First-principles data

PBE+D3(BJ) gives ReSTe in R3m, rhombohedral a DOS within ~0.2 eV of EF of 0.751 states/eV per atom and an average Fermi velocity of 3.196 10⁵ m/s.

vdW-DF-C09 predicts that zinc replacing gallium in indium gallium oxide (InGaO3) in R-3, rhombohedral (1 in 8) has a net magnetic moment of the simulation cell (spin only) of 1 Bohr magnetons and a highest spin moment of any atom of 0.114 Bohr magnetons.

DFT (PBE) predicts that oxygen replacing nitrogen in δ-titanium nitride (25% O) has a DOS within ~0.4 eV of EF of 0.490 states/eV per atom.

DFT (PBEsol) predicts that the (11-20) surface of In3As2Sb in P3m1 (8.8 Å film) has an ionization potential of 4.79 eV.

DFT (PBEsol) gives tellurium replacing bromine in PbFCl-type BaFBr (25% Te) a net magnetic moment of the simulation cell (spin only) of 1 Bohr magnetons and a highest spin moment of any atom of 0.399 Bohr magnetons.

TPSS gives the (110) surface of RbAu in Pm-3m (14.8 Å film) an EA of 2.69 eV.

DFT (PBEsol) predicts that a (100) film of indium bismuthide (about 12 Å thick) (remark: doubtful) has a DOS within ~0.2 eV of EF of 0.573 states/eV per atom.

r2SCAN meta-GGA gives Ge2SnSiO8 in Pmmm, orthorhombic an electron effective mass m* of 0.27 m_e.

PET-OMAD-S (machine-learned potential) predicts that Cd4ZnS2Se3 in Imm2 has a lowest zone-center optical phonon frequency (negative if imaginary) of 32.34 cm^-1.

DFT (PBE) gives half-Heusler zirconium nickel tin a lattice parameter a of 6.150 Å, a density of 7.671 g cm⁻³, an average nearest-neighbor distance of 2.663 Å and a mean Ni–neighbor distance (8 nearest neighbors) of 2.663 Å. As measured, it has a = 6.121 Å (powder XRD) and a density of 7.81 g/cm³ (MgAgAs type, X-ray density, X-ray powder diffraction).

DFT (PBEsol) gives Sc2AlN3 in C2/m a cell volume per atom of 10.3 Å^3/atom.

DFT (PBEsol) predicts that an intermetallic Mn2IrPt(001) slab in C2/m, monoclinic (4.3 Å film) (remark: not the ground state) has a magnetic moment of 1.90 μB/atom.